CaMg$_5$Pd in Cmcm was studied in r²SCAN, where its shear modulus G equals 23 GPa and its E equals 58 GPa. Within r²SCAN, KSr$_2$P in R$\bar{3}$m is found to have a shear modulus G of 5 GPa and an E of 13 GPa. LiGa$_3$As$_2$Se$_2$ in P$\bar{4}$m2 was studied in r2SCAN+rVV10, where its shear modulus G equals 29 GPa and its E equals 74 GPa. Within r²SCAN, K$_2$Co$_4$AsTe$_3$ in Amm2 is found to have a shear modulus G of 15 GPa and an E of 39 GPa. C15 ZrV$_2$ was studied in PBEsol, where its shear modulus G equals 13 GPa and its E equals 38 GPa. When ZrV2 (Fd-3m) is measured, the Young's modulus is 54.5 GPa (resonant ultrasound spectroscopy). NbNCl in Pmmn was studied in r²SCAN, where its shear modulus G equals 29 GPa and its E equals 70 GPa. BaCo$_2$Al$_9$ in P6/mmm was studied in r²SCAN, where its shear modulus G equals 70 GPa and its E equals 167 GPa. Within r2SCAN+rVV10, WO$_2$ in P6$_3$/mmc is found to have a shear modulus G of 70 GPa and an E of 175 GPa. TlGaAl$_2$As$_4$ in I$\bar{4}$2m was studied in r2SCAN+rVV10, where its shear modulus G equals 38 GPa and its E equals 97 GPa. Within r2SCAN+rVV10, Ba$_3$CdTe$_5$ in P6$_3$/m is found to have a shear modulus G of 14 GPa and an E of 36 GPa. Within r²SCAN, Hf$_3$NiO in Cmcm is found to have a shear modulus G of 87 GPa and an E of 226 GPa. GaSn$_2$Ge$_2$ in I4$_1$/amd was studied in r2SCAN+rVV10, where its shear modulus G equals 21 GPa and its E equals 56 GPa. BaAu$_2$Ge$_2$ in I4/mmm was studied in r²SCAN, where its shear modulus G equals 31 GPa and its E equals 81 GPa. MoTe$_2$ in Pmn2$_1$ was studied in r2SCAN+rVV10, where its shear modulus G equals 16 GPa and its E equals 42 GPa. Mg$_3$Ta$_3$Pd$_4$ in P4/mmm was studied in PBEsol, where its shear modulus G equals 49 GPa and its E equals 132 GPa. CaLaH$_5$ in P4/mmm was studied in PBEsol, where its shear modulus G equals 45 GPa and its E equals 110 GPa. Rb$_3$AsTe$_3$ in C2/c was studied in r2SCAN+rVV10, where its shear modulus G equals 8 GPa and its E equals 20 GPa. TiW$_5$Re$_4$ in R$\bar{3}$m was studied in r²SCAN, where its shear modulus G equals 166 GPa and its E equals 425 GPa. BaRh$_2$B$_2$ in I4/mmm was studied in r²SCAN, where its shear modulus G equals 55 GPa and its E equals 139 GPa. TaNiPt$_2$ in I4/mmm was studied in r²SCAN, where its shear modulus G equals 120 GPa and its E equals 314 GPa. BaNd2PdO5 in P4/mbm was studied in r²SCAN, where its shear modulus G equals 60 GPa and its E equals 158 GPa. MgZr$_2$N$_3$ in P$\bar{3}$m1 was studied in r²SCAN, where its shear modulus G equals 146 GPa and its E equals 355 GPa. Within r²SCAN, CaCoN in P42/mmc is found to have a shear modulus G of 59 GPa and an E of 151 GPa. KMn$_4$As$_3$ in P4/mmm was studied in r²SCAN, where its shear modulus G equals 19 GPa and its E equals 49 GPa. ordered Mg$_{0.625}$Hg$_{0.375}$ in P6$_3$/mcm was studied in r²SCAN, where its shear modulus G equals 27 GPa and its E equals 67 GPa. InSn$_3$GeTe$_5$ in R3m was studied in r2SCAN+rVV10, where its shear modulus G equals 25 GPa and its E equals 62 GPa. Within r2SCAN+rVV10, Zn3GeP2Se2 in P-4m2 is found to have a shear modulus G of 40 GPa and an E of 101 GPa. Within r2SCAN+rVV10, Bi2PdGeSb2O12 in P312 is found to have a shear modulus G of 70 GPa and an E of 183 GPa. Within r2SCAN+rVV10, Ba$_4$P$_6$N$_{12}$S in I$\bar{4}$3m is found to have a shear modulus G of 78 GPa and an E of 201 GPa. Within r²SCAN, α′-FeCo is found to have a shear modulus G of 119 GPa and an E of 297 GPa. Within r2SCAN+rVV10, Cs$_2$PbGe in I4$_1$cd is found to have a shear modulus G of 7 GPa and an E of 19 GPa. ordered Sn$_{0.5}$Ge$_{0.5}$S in P2$_1$/m was studied in r2SCAN+rVV10, where its shear modulus G equals 22 GPa and its E equals 53 GPa.